Calculated properties

lautite (CuAsS) by PET-OMAD-S (machine-learned potential) => mean atomic volume 18.9 Å³/atom; vs experiment: volume = 19.37 Å³/atom (diffraction)
Cd3Hg3S4Se2 (P3m1) by MACE-MPA-0 (machine-learned potential) => shear modulus (VRH average) 13.43 GPa, modulus of elasticity (Hill average) 36.66 GPa, stiffness matrix element C11 63.26 GPa, stiffness matrix element C12 39.29 GPa, stiffness matrix element C13 31.55 GPa, stiffness matrix element C33 77.55 GPa